Rb2Er2ZrS6 (C2/m) / r2SCAN+rVV10 / average volume per atom: 27 Å3/atom
MoMgKCl6 (P-31c) / r2SCAN+U+rVV10 / average volume per atom: 27 Å3/atom
KEu(SO4)2·H2O (P21/c) / r²SCAN / average volume per atom: 13 Å3/atom
In2PoS2 (I41md) / r2SCAN+rVV10 / average volume per atom: 31 Å3/atom
RuPdCuGe (F-43m) / r²SCAN / average volume per atom: 13 Å3/atom
SrP2O6 (strontium metaphosphate) (C2/c) / r²SCAN / average volume per atom: 14 Å3/atom [observed: SrP2O6 (P21/c): volume 13.76 Å³/atom (diffraction)]
PdSc3 (Cmcm) / r²SCAN / average volume per atom: 22 Å3/atom
K7SrGd2B15O30 (R32) / r²SCAN / average volume per atom: 14 Å3/atom [observed: volume 13.99 Å³/atom (296 K, diffraction)]